Computed values

When U3HfN4 (I4/mmm) is calculated with DFT (r2SCAN), the average volume per atom is 13.8 Å^3/atom.

When FeCo2Ni (Pm-3m) is calculated with DFT (r2SCAN), the average volume per atom is 11.1 Å^3/atom.

When Tl4Au5Te4 (C2/m) is calculated with r2SCAN+rVV10, the average volume per atom is 29.1 Å^3/atom.

We ran r2SCAN+U on MnSeO3 (Pnma) and found that its average volume per atom is 12.4 Å^3/atom. Experiment gives it a volume of 12.33 Å³/atom (diffraction).

We ran r2SCAN+U on Li4Fe4MoO10 (C2/m) and found that its average volume per atom is 9.7 Å^3/atom.

When RbCoO2 (I-42d) is calculated with r2SCAN+rVV10, the average volume per atom is 15.6 Å^3/atom.

We ran DFT (r2SCAN) on TiCrSn (I4mm) and found that its average volume per atom is 17.7 Å^3/atom.

We ran r2SCAN+U on ZnFeSiO4 (Imma) and found that its average volume per atom is 9.8 Å^3/atom.

We ran DFT (r2SCAN) on VFeCoGe (F-43m) and found that its average volume per atom is 11.7 Å^3/atom.

When KMn4AsS3 (P4/mmm) is calculated with DFT (r2SCAN), the average volume per atom is 25.0 Å^3/atom.

When Na2Ba2Pt12Ga3 (C2/m) is calculated with DFT (r2SCAN), the average volume per atom is 18.0 Å^3/atom.

We ran r2SCAN+rVV10 on TlPrTe2 (R-3m) and found that its average volume per atom is 36.4 Å^3/atom.

When Co2Si (Fm-3m) is calculated with DFT (PBE), the average volume per atom is 12.2 Å^3/atom. When Co2Si (Pnma) is measured, the volume is 10.89 Å³/atom (diffraction).

When Cs2O (Fm-3m) is calculated with r2SCAN+rVV10, the average volume per atom is 29.9 Å^3/atom. Experimentally, Cs2O (R-3m) has a volume of 33.10 Å³/atom (diffraction).

When Ca3V2O8 (C2/m) is calculated with DFT (r2SCAN), the average volume per atom is 12.9 Å^3/atom.

We ran DFT (r2SCAN) on Y2Ru2BeB3 (P21) and found that its average volume per atom is 12.9 Å^3/atom.

When RbKPd (P63/mmc) is calculated with DFT (r2SCAN), the average volume per atom is 35.0 Å^3/atom.

When half-Heusler TaFeSb (F-43m) is calculated with DFT (r2SCAN), the average volume per atom is 17.2 Å^3/atom.

We ran DFT (r2SCAN) on BaHg2InTe4 (P222) and found that its average volume per atom is 35.4 Å^3/atom.

When FeNbMo2Se8 (Pmm2) is calculated with r2SCAN+rVV10, the average volume per atom is 20.7 Å^3/atom.

We ran DFT (PBE) on ReAlSi (Fdd2) and found that its average volume per atom is 13.7 Å^3/atom.

When YB3O6 (R3) is calculated with DFT (r2SCAN), the average volume per atom is 8.1 Å^3/atom.

We ran DFT (PBE) on MgCo2Ni2B4 (P-4m2) and found that its average volume per atom is 9.3 Å^3/atom.

We ran DFT (r2SCAN) on MgBe2Sb2 (P-3m1) and found that its average volume per atom is 20.2 Å^3/atom.